DFT results

* Ti12TaSn3 (Pmmm): DFT (r2SCAN) EFG V_zz (Ta) 15.1 ×10²¹ V/m², η_Q(Ta) 0.32, abs(C_Q) for Ta 1156 MHz, frequency of the uppermost Ta NQR line 245 MHz
* RbNbNiS3 (rubidium niobium nickel sulfide) (P2_1/m): DFT (r2SCAN) abs(C_Q) for Ni 8.69 MHz, frequency of the uppermost Ni NQR line 4.54 MHz, EFG V_zz (Nb) -5.93 ×10²¹ V/m², η_Q(Nb) 0.51, abs(C_Q) for Nb 45.9 MHz, frequency of the uppermost Nb NQR line 7.49 MHz
* Ca2CuAu3Ge4 (calcium copper gold germanide) (P-4m2): DFT (r2SCAN) mean Bader charge on calcium atoms 1.46 e, mean Bader charge on copper atoms -0.04 e, mean Bader charge on gold atoms -0.97 e, mean Bader charge on germanium atoms 0.01 e
* NdGaGe2O7 (P21/c): DFT (r2SCAN) cell volume per atom 12 Å3/atom; vs experiment: volume 12.31 Å³/atom (diffraction)
* La5Ga2Sn intermetallic (I4/mcm): DFT (r2SCAN) calculated band gap with SOC 0.00 eV
* Mo2RhPd intermetallic (P4/mmm): DFT (r2SCAN) hyperbolic spectral bandwidth Δ(ħω) 0.00 eV, ⟨ε_2^inter⟩ (800–2500 nm) 59
* La5CuIn4 intermetallic (P4/mmm): DFT (r2SCAN) magnetic moment 0.0 μ_B/atom
* MgZn2-type PuOs2: DFT (r2SCAN) local magnetic moment on Pu 4.65 μ_B
* Sc6CrBi2 (P-62m): DFT (r2SCAN) bulk modulus B 64 GPa
* Zr3Pd4In2 intermetallic (P-3m1): DFT (r2SCAN) imaginary part of the interband dielectric function at 0.5 eV 80, imaginary part of the interband dielectric function at 0.75 eV 60, imaginary part of the interband dielectric function at 1 eV 48, imaginary part of the interband dielectric function at 1.25 eV 36, imaginary part of the interband dielectric function at 1.5 eV 23, imaginary part of the interband dielectric function at 2 eV 16
* Pd9Ag2Au intermetallic (P4/mmm): DFT (r2SCAN) cell volume per atom 15 Å3/atom
* Cr2IrTe6 (chromium iridium telluride) (C2/m): r2SCAN+rVV10 EFG V_zz (Cr) 0.69 ×10²¹ V/m², η_Q(Cr) 0.38, abs(C_Q) for Cr 2.49 MHz, frequency of the uppermost Cr NQR line 1.27 MHz
* ordered BaIn1.5Al2.5 (P-4m2): DFT (r2SCAN) unscreened free-carrier plasma energy ħω_p 3.75 eV, smallest principal Drude plasma energy ħω_p 1.49 eV, lowest plasmon energy ħω_pl 11.30 eV, solar-weighted absorptance of an optically thick sample 39 %, daylight transmittance of a 10 nm film 14 %, hyperbolic spectral bandwidth Δ(ħω) 0.00 eV
* GdZn3As3 (gadolinium zinc arsenide) (P6_3/mmc): DFT (r2SCAN) paramagnetic Curie–Weiss temperature -11 K
* Y3PtGa3Si2 (P-62m): DFT (r2SCAN) Y 4d contribution to N(E_F) in states per eV per Y atom 0.53, Pt 5d contribution to N(E_F) in states per eV per Pt atom 0.37, Ga 4s contribution to N(E_F) in states per eV per Ga atom 0.098, Ga 4p contribution to N(E_F) in states per eV per Ga atom 0.25, Si 3p contribution to N(E_F) in states per eV per Si atom 0.15
* Fe2Pd8Bi (C2/m): DFT (r2SCAN) (remark: metallic, and in good metals electrons carry most of the heat) B/G 3.66, longitudinal sound velocity v_L 4.31 km/s, transverse speed of sound 1.93 km/s, Debye velocity 2.18 km/s, characteristic Debye temperature Θ 260 K, minimum lattice contribution to the thermal conductivity 0.73 W m-1 K-1